1. NiAs-type MgS: HSE06 calculated bandgap energy 4.47 eV
2. ordered Hg0.5Cd0.5Se0.5S0.5 (space group R3m, No. 160): HSEsol E_form -0.52 eV per atom
3. MgTe (space group R-3m, No. 166): r2SCAN+rVV10 V/N 26.0 Å³/atom [lab value: MgTe (P63mc): volume 32.42 Å³/atom (diffraction)]
4. CuNb2O6 (space group I222, No. 23): r2SCAN+U shear modulus of elasticity 82 GPa